| Crystal | Symmetry | Case | Functional | Remark | Result | observed |
|---|---|---|---|---|---|---|
| GaAl7N8 (gallium aluminum nitride) | P3m1 | (0001) biaxial strain, ε = -0.75% | HSE06@PBE | - | calculated VBM–CBM gap 4.73 eV | - |
| ZnSiN2 | P3m1 | +1.6% uniaxial strain along [1-100], other dimensions held | PET-OMAD-S (machine-learned potential) | - | lowest zone-center optical phonon frequency (negative if imaginary) 161.5 cm⁻¹ | - |
| BiIn3O6 (bismuth indium oxide) | R3 | - | SevenNet-0 (machine-learned potential) | - | formation energy per atom -1.49 eV/atom | - |
| LaMnSi (lanthanum manganese silicide) | P4/nmm | antiferromagnetic order between adjacent (110) planes | DFT (r2SCAN) | doubtful: it includes the strain energy of another functional's geometry | total energy relative to the ferromagnetically initialized calculation -20.39 meV per Mn atom | - |
| Pb3ZrTi2O9 (lead zirconium titanium oxide) | Pm | (001) biaxial strain, ε = +3.6% | DFT (PBE) | doubtful | electron effective mass 1.08 m_e | - |
| Ti2TaNb3N6 (titanium tantalum niobium nitride) | Cm | +2.4% (100) biaxial strain, out-of-plane dimension fixed | DFT (PBE) | - | avg. NN distance r_NN 2.159 Å; minimum first-shell distance around Ta 2.129 Å; distance from Ta to its farthest first-shell neighbor 2.253 Å | - |
| Pb2In | I4/mmm | - | PBE+D3(BJ) | - | lowest zone-center optical phonon frequency (negative if imaginary) 65.16 cm⁻¹ | - |
| FeCoB2 | P21/m | -1.5% uniaxial strain along [010] | DFT (PBE) | - | density of states N(E) averaged over approximately E_F ± 0.2 eV 0.649 states/eV per atom; spin polarisation in the vicinity of the Fermi level -64.91 %; largest atomic spin magnetic moment 1.121 μ_B; total energy per atom referenced to zero strain 1.598 meV atom⁻¹; longitudinal stress in uniaxial tension (+) or compression (−) -4.396 GPa | - |
| ilmenite NaSbO3 | R-3 | +0.5% biaxial strain in the (0001) plane | DFT (r2SCAN) | - | atomic volume 13.0 Å^3/atom | unstrained NaSbO3 (R-3): volume 12.92 Å³/atom (diffraction) |
| PtNiCu3 | R3m | +3% biaxial strain in the (0001) plane | DFT (r2SCAN) | - | net magnetic moment μ 0.17 Bohr magnetons per atom | - |
| α-cristobalite SiO2 | P41212 | -1.5% uniaxial strain along [001] | MACE-MPA-0+D3(BJ) (machine-learned potential) | - | atomic volume 13.8 Å^3/atom | unstrained SiO2 (P41212): volume 14.11 Å³/atom (10 K, diffraction) |
| cadmium antimonide | Pbca | - | DFT (PBE) | - | distance from Sb to its farthest first-shell neighbor 3.172 Å | - |
| NbNO | I41md | - | WC | - | calculated VBM–CBM gap 0.97 eV | NbNO (P21/c): band gap 2.1 eV (film) |
| InAl5P6 | Cm | - | PET-OMAD-S (machine-learned potential) | - | atomic volume 21.2 Å^3/atom | - |
| CdSn5Se6 (cadmium tin selenide) | Cmm2 | - | DFT (LDA) | - | formation energy per atom -0.24 eV/atom | - |
| Ga2SeS | P-6m2 | - | r2SCAN+D3(BJ) | - | calculated minimum direct energy gap 1.490 eV | - |
| FeCo2NiB4 | Pm | at 4 GPa | DFT (PBE) | doubtful | density of states N(E) averaged over approximately E_F ± 0.2 eV 0.290 states/eV per atom | - |
| Pb2ZrHfO6 (lead zirconium hafnium oxide) | Amm2 | - | hybrid DFT (HSE06) | - | calculated minimum direct energy gap 3.983 eV | - |
| Ga2AlN2Sb | Imm2 | - | DFT (PBE) | - | atomic volume 18.3 Å^3/atom | - |
| BiLiOS | P4/nmm | - | DFT (LDA) | without LO-TO splitting | highest Γ-point phonon frequency 504 cm⁻¹ | - |
| molybdenum phosphide | P6_3/mmc | - | MACE-MPA-0 (machine-learned potential) | - | atomic volume 14.2 Å^3/atom | MoP (P-6m2): volume 14.35 Å³/atom (diffraction) |
| HfSiC2 | P3m1 | [1-100], [0001] shear strain component = +1.5% | HSE06@PBE | - | calculated minimum direct energy gap 1.986 eV | - |
| AuAg2In3 intermetallic | Fmm2 | - | DFT (PBEsol) | - | atomic volume 20.6 Å^3/atom | - |
| CaCdF4 (calcium cadmium fluoride) | R-3m | - | SevenNet-0 (machine-learned potential) | - | formation energy per atom -3.03 eV/atom | - |
| hafnium titanate | P2_1 | - | DFT (r2SCAN) | - | calculated minimum direct energy gap 3.172 eV | - |
| Fe2CoMn intermetallic | P4/mmm | same cell size and shape as Fe2CoPd | WC | - | net magnetic moment μ 2.29 Bohr magnetons per atom | - |
| L12 Pd3Au | - | (110) biaxial strain, ε = -1% | DFT (r2SCAN) | doubtful | ⟨v_F⟩ 2.693 10⁵ m/s | - |
| TaNb2C3 (tantalum niobium carbide) | Immm | +2% (001) biaxial strain, out-of-plane dimension fixed | DFT (LDA) | - | avg. NN distance r_NN 2.230 Å; minimum first-shell distance around Ta 2.219 Å; distance from Ta to its farthest first-shell neighbor 2.255 Å | - |
| NbHfGa6 intermetallic | C2/m | - | DFT (PBE) | - | atomic volume 16.8 Å^3/atom | - |
| Li4ClI3 | P3m1 | - | MACE-MPA-0+D3(BJ) (machine-learned potential) | - | elastic constant C44 5.39 GPa; ν_VRH 0.327 | - |
| CdZn3Se4 (cadmium zinc selenide) | Cm | P = 12 GPa | DFT (LDA) | - | electron effective mass 0.11 m_e | - |
| theta-aluminum oxide | C2/m | +1.6% (001) biaxial strain, out-of-plane dimension fixed | SCAN | - | harmonic mean of the directional hole effective masses 4.275 m_e | - |